First-principles data

r2SCAN+rVV10 predicts that KSn4Se8 [R-3m, #166] has a modulus of rigidity (G) of 11 GPa and a Young's modulus (Y) of 29 GPa. r2SCAN, quasi-harmonic to first order gives BaY2O4 [Pnma] an α_V/3 at room temperature (r2SCAN) of 9.6 10⁻⁶/K, an average linear thermal expansion coefficient from 300 to 1000 K calculated with r2SCAN of 10.6 10⁻⁶/K, a r2SCAN-calculated mean Grüneisen constant at room temperature of 1.55 and an α_V B_T (300 K, r²SCAN) of 3.47 MPa/K. In experiments on it, the linear thermal expansion coefficient is 10.8 10⁻⁶/K (298 to 1273 K). DFT (r2SCAN) gives Lu6RhBi2 [P-62m] a cell volume per atom of 26.2 A^3/atom. DFT (r2SCAN) predicts that NaSr3 [Pm-3m, #221] has a calculated energy band gap of 0.00 eV. r2SCAN+rVV10 with the gap of HSE06, with independent particles predicts that BaY2Te4 [Pnma] has a largest principal value of the long-wavelength refractive index n_∞ of 2.75 and an E_0 (Wemple-DiDomenico model) of 4.3 eV. AMSET without the carriers' screening of phonons (r2SCAN's bands fitted to HSE06's, with spin-orbit coupling) gives CaCu2O4 [I41/a, #88] a fraction of electron scattering due to polar phonons in the pure crystal at 600 K of 96 %, an AMSET n-type PF_best/PF_worst at 600 K and the optimal doping for the best axis of 1.1, an n-type PF_max at 600 K (AMSET, best axis) of 8.8 μW/(cm K²), a σ (AMSET, n_e = 10¹⁹ cm⁻³, T = 600 K) of 10 S/cm and an AMSET-calculated mobility at 600 K for an electron concentration of 10¹⁹ cm⁻³ of 6 cm2/V·s. vdW-DF-cx gives HfGeTe [P4/nmm, #129] a cell volume per atom of 20.9 A^3/atom. As measured, HfGeTe (P4/nmm) has a volume of 21.22 Å³/atom (diffraction). r2SCAN+rVV10 gives Al4B6O15 [R3] a cell volume per atom of 9.7 A^3/atom. DFT (r2SCAN) gives Rb2B2Se7 [C2/c, #15] a cell volume per atom of 28.9 A^3/atom. As measured, it has a volume of 27.76 Å³/atom (diffraction). DFT (r2SCAN) predicts that U2RhC2 [I4/mmm, #139] has a heat of formation of -0.43 eV/atom. hybrid DFT (HSE06) predicts that monoclinic double perovskite Sr2HoSbO6 (remark: 4f levels left out) has a calculated energy band gap of 5.71 eV. r2SCAN, harmonic gives Ti4GaC2 [P63/mmc] a softest optical mode frequency at the Γ point (r2SCAN, negative for an unstable mode) of 48 cm^-1, a maximum Γ-point phonon frequency ω_max (r²SCAN, no non-analytic term correction) of 644 cm^-1, a min. cell-doubling phonon freq. (r2SCAN, imaginary as negative) of 29 cm^-1, a largest imaginary phonon frequency (r2SCAN, given as negative, 0 if none) of 0 cm^-1, an ω_max (r2SCAN) of 674 cm^-1 and a r2SCAN phonon frequency averaged over all modes of 345 cm^-1. vdW-DF-cx predicts that Li3ZnF6 [R3, #146] has a D_calc of 3.30 g/cm3, a signed distance to the hull of all other phases (positive above) of 21 meV per atom and a density of states at the Fermi energy of 0.78 per eV per atom. DFT (r2SCAN) predicts that B2 IrAl [Pm-3m, #221] has a K_0 of 252 GPa. DFT (r2SCAN) predicts that YAgBi2 [P4/nmm, #129] has an electrical resistivity at 300 K of 22.6 μΩ-cm. DFT (r2SCAN) predicts that A15 Mo3Os has a K_0 of 305 GPa. hybrid DFT (HSE06) predicts that Na3CuO2 [Ibam, #72] has a calculated energy band gap of 2.53 eV. DFT (r2SCAN) predicts that CrIrO4 [Cmmm, #65] has a D_calc of 8.42 g/cm3, a signed distance to the hull of all other phases (positive above) of 2 meV per atom, an atomization energy per atom of 5.24 eV/atom and a density of states at the Fermi energy of 0.28 per eV per atom. DFT (r2SCAN) predicts that double perovskite Sr2CaMoO6 has a phonon thermal conductivity κ_ph in the direction where it is highest, from the Boltzmann equation with r2SCAN at room temperature of 2.62 W/mK. DFT (r2SCAN) predicts that NaLa5Te8 [I-4, #82] has a maximum zone-center phonon frequency without the nonanalytic correction of 134 cm^-1, a wavenumber of the most intense Raman band in the 120–400 cm⁻¹ region of 124 cm^-1, a dS/dΩ of the strongest Raman line within 120–400 cm⁻¹ of 158.2 10⁻⁹ per cm and steradian, a fraction of the full spectrum's integrated Raman intensity due to the strongest line from 120 to 400 cm⁻¹ of 2 % and a total Raman dS/dΩ (non-LO modes, 120–400 cm⁻¹) of 738.4 10⁻⁹ per cm and steradian. hybrid DFT (HSE06) predicts that La3Ga5ZrO14 [P321] has a calculated energy band gap of 5.59 eV. DFT (r2SCAN) predicts that CaRu6P4 [P-6m2, #187] has a D_calc of 8.36 g/cm3, a signed distance to the hull of all other phases (positive above) of 22 meV per atom, an atomization energy per atom of 5.57 eV/atom and a density of states at the Fermi energy of 0.40 per eV per atom. DFT (r2SCAN) gives rock-salt LuTe [Fm-3m] a K_0 of 72 GPa. r2SCAN+U, with PBEsol+U's ε∞ gives rhombohedral CuFeO2 a maximum phonon frequency ω_max at Γ (with NAC) of 684 cm^-1 and a Δn(0) of 1.043.